Calculated properties

| Crystal | Space group | System | Theory | Result | lab value |
|---|---|---|---|---|---|
| Au2ScY2 | P4/mbm, no. 127 | - | r2SCAN | unit cell dimension a 8.000 Å; lattice parameter c 3.755 Å | - |
| hexagonal K3Bi | P63/mmc | - | r2SCAN | unit cell dimension a 6.174 Å; lattice parameter c 10.96 Å | a = 6.178, c = 10.933 Å (LT, Na3As type, phase stable below 673 K) |
| Sc2SbBi | Pbcm, no. 57 | - | r2SCAN | unit cell dimension a 8.414 Å; lattice parameter b 7.284 Å; lattice parameter c 7.001 Å; theoretical density 6.513 g/cc; average nearest-neighbor distance 2.975 Å; separation of the closest pair of atoms 2.963 Å | - |
| YLaSeS | R3m, no. 160 | In substituting for Y (In_Y), substituted fraction x = 1/7 | r2SCAN | unit cell dimension a 4.135 Å; lattice parameter c 20.42 Å; average bond length at the dopant site (6 nearest neighbors) 3.014 Å; relative change in volume per atom 1.998 % | - |
| GeS2 | Fdd2 | - | HSE06 | unit cell dimension a 10.96 Å; lattice parameter b 22.80 Å; lattice parameter c 8.318 Å | a = 11.66, b = 22.34, c = 6.86 Å (diffraction, on the paper's own axes) |
| Fe3Ge | Pm-3m | Co substituting for Fe, 1 in 24 | r2SCAN | unit cell dimension a 3.666 Å; average bond length at the dopant site (12 nearest neighbors) 2.586 Å; relative change in volume per atom 0.016 % | - |
| Ge2AlTaO6 | - | free-standing 2D crystal | r2SCAN | unit cell dimension a 4.964 Å; thickness between the outermost atoms 4.121 Å | - |
| GaZnIrTi | F-43m, no. 216 | - | r2SCAN | unit cell dimension a 6.123 Å | - |